Relaxed structures from a DFT study of Zn on Mo's site in MoSe2 (P63/mmc)

They can include metastable forms and reference structures, such as a clean host or a free molecule. Learned potentials proposed many of the starting structures, and made any amorphous part.

A periodic cell (Mo17Se36Zn, charge -3, net moment 1 μB), relaxed in HSE06 with forces of up to 0.14 eV/Å left:
54
Lattice="9.916 0 0 4.958 8.5875 0 0 0 13.0926" pbc="T T T"
Se 1.699 0.909 1.627
Se 4.949 0.937 1.584
Se 9.905 3.92 1.61
Se 8.279 6.706 1.583
Se 11.552 6.697 1.599
Se 8.225 0.935 1.658
Se 3.289 3.805 1.66
Se 6.639 3.801 1.662
Se 4.956 6.685 1.656
Mo 3.39 1.861 3.272
Mo 6.517 1.85 3.268
Zn 9.995 1.978 3.271
Mo 4.962 4.76 3.27
Mo 8.262 4.893 3.267
Mo 11.577 4.862 3.267
Mo 6.68 7.556 3.273
Mo 9.899 7.641 3.27
Mo 13.156 7.571 3.273
Se 1.706 0.905 4.921
Se 8.224 0.932 4.885
Se 3.288 3.808 4.878
Se 6.642 3.8 4.872
Se 9.905 3.91 4.92
Se 4.956 6.682 4.889
Se 11.55 6.692 4.941
Se 4.952 0.936 4.956
Se 8.282 6.701 4.956
Se 3.303 1.907 8.171
Se 6.612 1.904 8.171
Se 9.915 1.909 8.175
Se 4.957 4.77 8.176
Se 8.263 4.769 8.173
Se 11.566 4.769 8.171
Se 6.607 7.633 8.172
Se 9.914 7.635 8.178
Se 13.221 7.638 8.169
Mo 1.659 0.954 9.815
Mo 4.96 0.962 9.817
Mo 8.264 0.956 9.816
Mo 3.305 3.816 9.816
Mo 6.616 3.816 9.815
Mo 9.918 3.825 9.817
Mo 4.959 6.685 9.816
Mo 8.261 6.68 9.816
Mo 11.576 6.68 9.814
Se 3.301 1.906 11.461
Se 6.614 1.904 11.463
Se 9.916 1.907 11.457
Se 4.958 4.769 11.456
Se 8.261 4.769 11.459
Se 11.568 4.77 11.46
Se 6.609 7.634 11.46
Se 9.917 7.631 11.454
Se 13.22 7.636 11.46

A periodic cell (Mo17Se36Zn, charge -4), relaxed in HSE06:
54
Lattice="9.916 0 0 4.958 8.5875 0 0 0 13.0926" pbc="T T T"
Se 1.693 0.912 1.641
Se 4.963 0.936 1.572
Se 8.22 0.926 1.633
Se 6.615 3.816 1.639
Se 9.906 3.907 1.61
Se 4.963 6.677 1.648
Se 8.276 6.697 1.607
Se 11.561 6.703 1.579
Se 3.276 3.796 1.655
Mo 3.396 1.851 3.267
Mo 6.51 1.886 3.256
Zn 9.934 1.951 3.261
Mo 4.95 4.761 3.262
Mo 8.249 4.85 3.256
Mo 11.563 4.874 3.258
Mo 6.665 7.572 3.27
Mo 9.924 7.64 3.262
Mo 13.162 7.55 3.265
Se 1.715 0.9 4.911
Se 8.229 0.923 4.882
Se 3.274 3.801 4.87
Se 6.621 3.814 4.873
Se 9.905 3.89 4.898
Se 4.96 6.671 4.888
Se 8.283 6.687 4.918
Se 11.558 6.697 4.944
Se 4.974 0.935 4.951
Se 3.304 1.906 8.154
Se 6.616 1.902 8.154
Se 9.918 1.911 8.16
Se 4.959 4.771 8.157
Se 8.263 4.769 8.156
Se 11.568 4.769 8.155
Se 6.608 7.63 8.153
Se 9.917 7.635 8.163
Se 13.221 7.638 8.15
Mo 1.663 0.949 9.799
Mo 4.962 0.963 9.803
Mo 8.265 0.954 9.801
Mo 3.307 3.817 9.801
Mo 6.615 3.813 9.801
Mo 9.918 3.829 9.804
Mo 4.959 6.685 9.802
Mo 8.259 6.678 9.802
Mo 11.579 6.678 9.801
Se 3.302 1.905 11.448
Se 9.92 1.908 11.442
Se 4.96 4.769 11.445
Se 8.259 4.769 11.448
Se 11.57 4.769 11.448
Se 6.61 7.634 11.448
Se 9.919 7.632 11.44
Se 13.22 7.639 11.449
Se 6.617 1.903 11.453

A periodic cell (Mo17Se36Zn, charge +2), relaxed in HSE06:
54
Lattice="9.916 0 0 4.958 8.5875 0 0 0 13.0926" pbc="T T T"
Se 7.994 0.78 1.419
Se 1.844 0.791 1.546
Se 4.965 6.624 1.648
Se 8.307 6.664 1.639
Se 4.931 0.937 1.68
Se 6.639 3.826 1.703
Se 9.887 3.961 1.712
Se 11.518 6.633 1.68
Se 3.237 3.79 1.76
Zn 9.841 1.724 2.67
Mo 13.189 7.587 3.246
Mo 6.58 1.882 3.282
Mo 4.952 4.751 3.332
Mo 6.662 7.535 3.277
Mo 9.911 7.637 3.339
Mo 3.345 1.843 3.363
Mo 11.537 4.845 3.42
Mo 8.246 4.899 3.382
Se 8.428 1.055 4.73
Se 1.653 0.941 4.861
Se 4.951 6.695 4.919
Se 5.013 0.957 4.966
Se 3.294 3.799 4.989
Se 6.63 3.795 4.961
Se 9.891 4.022 5.033
Se 8.244 6.755 5.039
Se 11.61 6.778 4.991
Se 4.958 4.774 8.15
Se 3.302 1.907 8.151
Se 6.616 1.908 8.152
Se 9.918 1.911 8.161
Se 8.267 4.775 8.152
Se 11.565 4.774 8.151
Se 6.61 7.643 8.155
Se 9.918 7.639 8.156
Se 13.224 7.643 8.154
Mo 1.66 0.962 9.789
Mo 4.965 0.963 9.78
Mo 8.271 0.962 9.789
Mo 3.31 3.823 9.775
Mo 6.617 3.824 9.775
Mo 9.923 3.825 9.784
Mo 4.965 6.684 9.777
Mo 8.267 6.687 9.78
Mo 11.578 6.686 9.78
Se 3.311 1.914 11.413
Se 6.608 1.916 11.411
Se 9.919 1.912 11.423
Se 4.959 4.769 11.409
Se 8.262 4.772 11.412
Se 11.574 4.772 11.413
Se 6.612 7.629 11.413
Se 9.919 7.635 11.411
Se 13.226 7.628 11.411

A periodic cell (Mo17Se36Zn, charge +2), relaxed in DD-RSH-CAM with forces of up to 0.11 eV/Å left:
54
Lattice="9.916 0 0 4.958 8.5875 0 0 0 13.0926" pbc="T T T"
Se 7.998 0.782 1.425
Se 1.856 0.785 1.534
Se 8.308 6.666 1.638
Se 4.937 0.938 1.685
Se 6.637 3.825 1.702
Se 9.887 3.981 1.694
Se 4.965 6.627 1.65
Se 11.521 6.638 1.681
Se 3.24 3.792 1.754
Zn 9.857 1.74 2.692
Mo 6.582 1.885 3.291
Mo 4.952 4.75 3.331
Mo 6.663 7.534 3.278
Mo 9.91 7.636 3.34
Mo 13.189 7.588 3.254
Mo 3.342 1.847 3.359
Mo 11.538 4.842 3.416
Mo 8.244 4.897 3.378
Se 8.413 1.046 4.755
Se 1.647 0.937 4.863
Se 4.953 6.692 4.923
Se 5.005 0.959 4.967
Se 3.293 3.799 4.988
Se 6.628 3.798 4.964
Se 9.89 4.012 5.025
Se 8.243 6.75 5.04
Se 11.608 6.772 4.993
Se 3.301 1.907 8.149
Se 6.616 1.907 8.15
Se 4.957 4.773 8.148
Se 11.564 4.774 8.148
Se 9.917 1.911 8.16
Se 8.268 4.774 8.15
Se 6.61 7.643 8.152
Se 9.918 7.639 8.154
Se 13.223 7.642 8.152
Mo 1.66 0.962 9.789
Mo 4.965 0.963 9.779
Mo 8.27 0.962 9.789
Mo 3.31 3.823 9.774
Mo 6.617 3.824 9.773
Mo 9.923 3.824 9.783
Mo 4.965 6.684 9.776
Mo 8.267 6.687 9.778
Mo 11.578 6.686 9.778
Se 3.311 1.914 11.412
Se 6.608 1.915 11.411
Se 9.918 1.912 11.424
Se 4.959 4.769 11.409
Se 8.261 4.772 11.411
Se 11.574 4.772 11.413
Se 6.611 7.628 11.413
Se 9.918 7.634 11.411
Se 13.226 7.628 11.411
